First-principles data

Crystal & Symmetry & System & Theory & Remark & Result & experiment \\
\hline
Fe2Co & - & (010) film, about 8 Å thick ({110} on the underlying cubic axes) & GGA-PBEsol & - & net magnetic moment μ 2.32 μB/atom & - \\
zincblende InP(110) surface & No. 216 & film thickness 10.5 Å & HSE06@PBE & - & theoretical E$_g$ 1.62 eV & bulk InP (zinc blende, F-43m): band gap 1.34 eV (300 K) \\
CdI2-type SnSe$_2$ & - & isolated sheet, 4 ML & TPSS & - & ionization potential 5.93 eV & - \\
bcc W & - & - & GGA-PBE & - & V/N 16.1 A^3/atom & volume 15.85 Å³/atom (298 K, diffraction) \\
Mg$_3$ZnCd$_2$Te$_6$(010) surface & No. 8 & film thickness 20.4 Å & r²SCAN & - & E$_{vac}$ − E$_{CBM}$ 3.63 eV & - \\
alpha-Li$_3$N(10$\bar{1}$0) surface & - & film thickness 9.4 Å & GGA-PBE & doubtful: it includes the strain energy of another functional's geometry & γ$_{surf}$ 0.47 J/m2 & - \\
W$_2$Ta$_3$ & No. 69 & neutral tantalum-on-tungsten antisite, 35-atom supercell & r2SCAN+D3(BJ)-ATM & - & density of states within about 0.4 eV of the Fermi energy 0.869 states/eV per atom & - \\
WGeSi & No. 107 & - & PET-OMAD-S (machine-learned potential) & - & ΔE$_f$ -0.22 eV atom⁻¹ & - \\